With r2SCAN meta-GGA, we obtain for AuTmS2 in Pnma a formation energy from the elements of -1.51 eV per atom.
With r2SCAN+rVV10, we obtain for InZn4K3F12 in Im-3m a volume per atom of 13.2 Å3/atom.
Calculations on Chevrel-phase Mo3MgSe4 in P-1 with r2SCANh yield a volume per atom of 20.8 Å3/atom.
Calculations on NaMo2P3O12 in C2 (element: O, u: Mo 1.7) with r2SCAN+U with 1.7 eV on Mo yield an O vacancy formation energy E_vac at the surface of 3.64 eV.
Calculations on VCu2O3 in Pccm with r2SCAN+U yield a formation energy from the elements of -1.46 eV per atom.
With r2SCAN+U+rVV10, we obtain for TcNiAsO7 in P-3 a rigidity modulus of 46 GPa and an E of 114 GPa.
With r2SCAN meta-GGA, we obtain for ZnSO4 in Pnma a volume per atom of 11.4 Å3/atom. Experimentally, it has a volume of 11.48 Å³/atom (diffraction).
With HSE06 hybrid DFT, we obtain for Ba6Ti4O15 in P4/nmm a calculated E_g of 3.26 eV.
With DFT (PBEsol), we obtain for Y2GeO4 in C2/m a ρ_calc of 5.13 g/cc and an energy relative to the most stable decomposition products of 91 meV/atom.
With HSE06 hybrid DFT, we obtain for chalcopyrite AgAlSe2 in I-42d a calculated E_g of 2.31 eV. Experiment gives it a band gap of 2.55 eV (chalcopyrite).
With HSE06 hybrid DFT, we obtain for Ti8Ge16O47Se in P1 a calculated E_g of 3.89 eV.
Calculations on a (011)-oriented surface of Ta4AgLa11O28 in P2/m with r2SCAN meta-GGA (remark: may be polar) yield a specific surface energy of 0.94 J/m^2.